Ga2Te5 (I4/m)
functional: HSE06
calculated direct gap E$_g$^dir: 1.55 eV
calculated band gap in the presence of spin-orbit coupling: 1.44 eV
measured: Ga2Te5 (I4/m): smallest direct gap 1.36 eV (film, optical absorption corrected for scattering)